GGA-PBEsol gives PdCo (space group P-6m2) (uniaxially strained by -2.4% along [11-20]) a density of states within about 0.2 eV of the Fermi level of 1.019 states/eV per atom, a mean Fermi velocity of 3.345 10⁵ m/s, a spin polarisation near the Fermi level of -72.91 %, a largest spin moment on one atom of 1.900 μB, an energy relative to the unstrained cell of 6.330 meV/atom and a uniaxial stress, positive in tension of -6.723 GPa. Experiment gives unstrained Co0.5Pd0.5 (alloy, Fm-3m) an ordered moment of 1.97 μB (for Co, magnetic diffuse neutron scattering).

PW91 gives HgTe (space group I-4m2) a density of states within about 0.2 eV of the Fermi level of 0.391 states/eV per atom and a mean Fermi velocity of 11.09 10⁵ m/s.

DFT-LDA gives CuCoAl₂ (space group P4/mmm) (uniaxially strained by +1.6% along [110]) a density of states within about 0.2 eV of the Fermi level of 0.513 states/eV per atom, a mean Fermi velocity of 4.331 10⁵ m/s, an energy relative to the unstrained cell of 2.018 meV/atom and a uniaxial stress, positive in tension of 3.121 GPa.

GGA-PBE gives SnCa₂ (space group P6₃/mmc) (constrained to the Ca₂Ge lattice) a density of states within about 0.2 eV of the Fermi level of 0.096 states/eV per atom.

MS2 predicts that 1T-TiSe₂ has a density of states within about 0.2 eV of the Fermi level of 0.222 states/eV per atom and a mean Fermi velocity of 3.262 10⁵ m/s.

GGA-PBE predicts that CuNi₂Co (space group P4mm) (-3% biaxial strain parallel to (001), zero out-of-plane strain) has a density of states within about 0.2 eV of the Fermi level of 1.047 states/eV per atom, a mean Fermi velocity of 2.710 10⁵ m/s, a spin polarisation near the Fermi level of -60.23 %, a largest spin moment on one atom of 1.638 μB, an energy relative to the unstrained cell of 27.20 meV/atom and a mean in-plane stress, positive in tension of -14.17 GPa.

r²SCAN predicts that LaYV2O6 (space group P4/mmm) (remark: not the ground state) has a density of states within about 0.2 eV of the Fermi level of 0.423 states/eV per atom.

GGA-PBEsol predicts that MoTi₃Si₃Ge (space group Pm) (biaxially strained by -2% in the (001) plane) has a density of states within about 0.2 eV of the Fermi level of 0.580 states/eV per atom, an energy relative to the unstrained cell of 6.689 meV/atom and a mean in-plane stress, positive in tension of -3.115 GPa.

r²SCAN predicts that GeSi3C3Sn (space group P3m1) has a density of states within about 0.2 eV of the Fermi level of 0.195 states/eV per atom.

GGA-PBEsol predicts that Ru₃IrSi₄ (space group Pm) has a density of states within about 0.2 eV of the Fermi level of 0.510 states/eV per atom.

LAK gives CuCdO₂ (space group P4/mmm) a density of states within about 0.2 eV of the Fermi level of 0.527 states/eV per atom and a mean Fermi velocity of 3.659 10⁵ m/s.

r²SCAN predicts that Co₄Ir₂TiW (space group Amm2) has a density of states within about 0.2 eV of the Fermi level of 0.678 states/eV per atom.